DFT results

Calculations on Al3P2As [Imm2] with DFT-PBEsol yield a min. optical phonon freq. at Γ (imag. as negative) of 105.7 cm⁻¹ and an average ε∞ of 8.732. Calculations on cubic perovskite AgMgF3 [Pm-3m] with PBE+D3(BJ) yield a νH of 0.296, a longitudinal sound velocity vl (polycrystalline) of 5.194 km s⁻¹, a transverse wave speed cT in a polycrystalline solid of 2.795 km s⁻¹ and an elastic Debye temperature θD of 403.2 K. With DFT (r2SCAN), we obtain for orthorhombic SrPbPBr [Pmm2] a computed VBM–CBM gap of 0.35 eV. With WC, we obtain for hexagonal ScVSe2Te2 [P-6m2] a net spin moment of 0.18 μB/atom. With MACE-MPA-0 (machine-learned potential), we obtain for TaVN2 [Imm2] a volume per atom of 10.0 Å³ per atom. Calculations on monoclinic Sn2CGe [Pm] (at 12 GPa) with DFT (r2SCAN) yield a mean density of states in a window of roughly ±0.2 eV centred on EF of 0.345 states/eV per atom. With DFT (LDA), we obtain for trigonal ordered Zn0.25Cd0.25Hg0.5S0.5Te0.5 [P3m1] (+2% biaxial strain in the (0001) plane, other dimensions held) a computed VBM–CBM gap of 0.00 eV. Calculations on tetragonal InGa2PAs2 [I-4m2] with SCAN yield a conduction-band effective mass of 0.05 m0. With DFT-PBEsol, we obtain for tetragonal Y2Co2AlAs [P4mm] a net spin moment of 0.08 μB/atom. With PET-MAD-S 1.6 (machine-learned potential), we obtain for trigonal ScIn2YN4 [P3m1] a bulk modulus B of 115 GPa. With GFN1-xTB (tight binding), we obtain for orthorhombic ordered Ge0.25Si0.75C [Pmm2] a volume per atom of 15.9 Å³ per atom. Calculations on In2Sc3N5 [R-3m] with PET-OMAD-S (machine-learned potential) yield a c44 of 106.8 GPa. With PET-OMat-S (machine-learned potential), we obtain for hexagonal BP [P-6m2] a volume per atom of 10.5 Å³ per atom. As measured, BP (F-43m) has a volume of 11.68 Å³/atom (diffraction). With PW91, we obtain for AlIn3N4 [Cm] (-1.5% biaxial strain in the (010) plane) a computed VBM–CBM gap of 0.59 eV. Calculations on cubic K3LuI6 [Fm-3m] with PET-OMat-S (machine-learned potential) (remark: without LO-TO splitting) yield a highest phonon wavenumber at q = 0 (without LO–TO splitting) of 137 cm⁻¹. With PBE+U, we obtain for rhombohedral GdCo12Si6 [R-3m] a volume per atom of 12.6 Å³ per atom. Calculations on monoclinic YSc6InN8 [C2/m] with DFT-PBE yield a computed minimum direct band gap of 0.445 eV. Calculations on tetragonal LiCoPO4 [I-4] with DFT-PBEsol yield a net spin moment of 0.43 μB/atom. As measured, LiCoPO4 (olivine, orthorhombic, Pnma) has a saturation moment per atom of 0.5143 μB (along b, pulsed-field magnetization). Calculations on NbTi3O8 [C222] (-0.5% biaxial strain in the (001) plane) with DFT-PBE yield a longest O–neighbour distance in the first coordination sphere of 2.019 angstrom and an out-of-plane strain normal to (001) of 0.557 %. Calculations on cubic RbAu [Pm-3m] with DFT-PBE (remark: without LO-TO splitting) yield a highest phonon wavenumber at q = 0 (without LO–TO splitting) of 60 cm⁻¹. With DFT-PBEsol, we obtain for GaAlS3 [Imma] an a of 6.543 angstrom, a lattice parameter b of 9.487 angstrom, a c-axis lattice parameter of 5.787 angstrom, a ρ of 3.567 g/cm^3 and an average distance from each atom to its closest neighbor of 2.308 angstrom. With MEAM (force field), we obtain for rhombohedral CSi7 [R3] (-1% uniaxial strain along [11-20]) a volume per atom of 15.6 Å³ per atom. With r²SCAN+D3(BJ), we obtain for monoclinic InS [C2/m] a shortest interatomic distance involving In of 2.546 angstrom. With PET-OMat-S (machine-learned potential), we obtain for hexagonal-diamond Ge (+2.4% uniaxial strain along [11-20]) a volume per atom of 24.3 Å³ per atom. Experimentally, unstrained Ge (Fd-3m) has a volume of 22.63 Å³/atom (diffraction).